brookite O$_2$Ti / DFT-r2SCAN / electronic permittivity by r2SCAN 6.36; vs measured: O2Ti (P42/mnm): electronic permittivity 6.34 (average over crystal directions)
O$_3$TiTl$_2$ (Pnma, No. 62) / DFT-r2SCAN / electronic permittivity by r2SCAN 5.38